{"formula": "cubic IrBa2O6", "sg": "Fm-3m, No. 225", "xc": "TM", "volume [Å³ per atom]": 14.8}
{"formula": "tetragonal ZnBeGe2As4", "sg": "I-4, No. 82", "case": "uniaxial [110] strain of -0.5%", "xc": "SevenNet-l3i5+D3(BJ) (machine-learned potential)", "volume [Å³ per atom]": 21.0}
{"formula": "cubic GaPd", "sg": "P213, No. 198", "lab value": "volume = 14.68 Å³/atom (295 K, diffraction)", "xc": "hybrid DFT (HSE06)", "volume [Å³ per atom]": 14.8}
{"formula": "rhombohedral RhV2C", "sg": "R-3m, No. 166", "xc": "r2SCAN+SOC", "volume [Å³ per atom]": 11.4}
{"formula": "BaCd2F6", "sg": "Immm", "xc": "optB88-vdW", "volume [Å³ per atom]": 15.6}
{"formula": "monoclinic CdCuI3", "sg": "C2/m, No. 12", "xc": "rVV10", "volume [Å³ per atom]": 33.7}
{"formula": "CoGe2", "sg": "I4/mcm", "xc": "MACE-MPA-0 (machine-learned potential)", "volume [Å³ per atom]": 14.3}
{"formula": "tetragonal InTiHf", "sg": "P4/nmm, No. 129", "xc": "HISS", "volume [Å³ per atom]": 21.3}
{"formula": "cubic GaInMn6C2", "sg": "Fm-3m, No. 225", "case": "uniaxial [001] strain of -2%", "xc": "PET-OMat-S (machine-learned potential)", "volume [Å³ per atom]": 11.4}
{"formula": "tetragonal MgCu2O4", "sg": "I41/amd, No. 141", "xc": "DFT-PBEsol", "volume [Å³ per atom]": 11.3}
{"formula": "zinc-blende AlP", "xc": "rSCAN", "volume [Å³ per atom]": 20.5}
{"formula": "Zr3TiN", "sg": "Pm-3m", "xc": "DFT-PBEsol", "volume [Å³ per atom]": 17.6}
{"formula": "Ca2Mg3Pd2", "sg": "C2/m", "case": "-1% biaxial strain in the (001) plane", "xc": "r2SCAN+rVV10", "volume [Å³ per atom]": 22.3}
{"formula": "PtNiSi2", "sg": "Pmc21", "xc": "DFT-PBEsol", "volume [Å³ per atom]": 13.3}
{"formula": "monoclinic Ti2ZrMg3N6", "sg": "C2/m, No. 12", "xc": "hybrid DFT (HSE06)", "volume [Å³ per atom]": 10.3}
{"formula": "monoclinic WAs2", "sg": "C2/m, No. 12", "case": "biaxially strained by -0.5% in the (001) plane", "xc": "hybrid DFT (HSE06)", "volume [Å³ per atom]": 16.6}
{"formula": "Na4GaCl5", "sg": "C2/m", "xc": "PET-MAD-S 1.6 (machine-learned potential)", "volume [Å³ per atom]": 23.2}
{"formula": "La3As2Te", "sg": "Immm", "xc": "DFT (r2SCAN)", "volume [Å³ per atom]": 31.2}
{"formula": "YInO3", "sg": "Cm", "lab value": "YInO3 (P63cm): volume = 13.86 Å³/atom (diffraction)", "xc": "DFT-PBEsol", "volume [Å³ per atom]": 12.9}
{"formula": "rhombohedral Al4InP4Sb", "sg": "R3m, No. 160", "xc": "GFN1-xTB (tight binding)", "volume [Å³ per atom]": 22.9}
{"formula": "Ca2AsI", "sg": "R3m", "lab value": "Ca2AsI (R-3m): volume = 31.10 Å³/atom (diffraction)", "xc": "MACE-MPA-0 (machine-learned potential)", "volume [Å³ per atom]": 32.3}
{"formula": "tetragonal TiGeAs", "sg": "P4/nmm, No. 129", "xc": "DFT (r2SCAN)", "volume [Å³ per atom]": 16.6}
{"formula": "δ′-NbN", "sg": "P63/mmc", "lab value": "volume = 10.55 Å³/atom (diffraction)", "xc": "DFT-PBEsol", "volume [Å³ per atom]": 10.4}
{"formula": "tetragonal Al2GaZr", "sg": "I4/mmm, No. 139", "case": "at a pressure of 15 GPa", "xc": "DFT-PBEsol", "volume [Å³ per atom]": 15.5}